Simulation summary

1. In2SbCl [Pmn21]: PBE calculated electronic band gap 0.3 eV
2. ordered Hf<sub>0.5</sub>Zr<sub>0.5</sub>S<sub>2</sub> [P2<sub>1</sub>/m, monoclinic]: HSE06@PBE calculated electronic band gap 1.9 eV
3. B<sub>4</sub>CoFe<sub>2</sub>Ni [Pm, monoclinic], +2% biaxial strain in the (001) plane: r2SCAN (remark: doubtful) calculated electronic band gap 0.0 eV
4. SSe<sub>3</sub>Te<sub>2</sub>Zr<sub>3</sub>, free-standing 2D crystal: PBEsol calculated electronic band gap 0.0 eV
5. silver antimony selenide [R-3m, rhombohedral], on the lattice of AgAsSe2: LDA (VWN) calculated electronic band gap 0.0 eV; vs expt.: unstrained AgSbSe2 (Fm-3m): band gap = 0.58 eV (298 K)
6. ordered HgS<sub>0.5</sub>Te<sub>0.5</sub> [P-4m2, tetragonal]: HSE06+D3(BJ) calculated electronic band gap 0.0 eV
7. ordered In<sub>0.5</sub>Al<sub>0.5</sub>N [P4/mmm, tetragonal]: PBEsol calculated electronic band gap 1.3 eV; vs expt.: In0.5Al0.5N (alloy, wurtzite, P63mc): optical gap = 2.56 eV (film, sputtered on sapphire, degenerate n-type 10^20-10^21 cm-3, Burstein-Moss shifted)
8. beta-Sn [I41/amd], +1% biaxial strain in the (110) plane: PBEsol calculated electronic band gap 0.0 eV; vs expt.: unstrained Sn (I41/amd): band gap = 0 eV (a metal, no gap)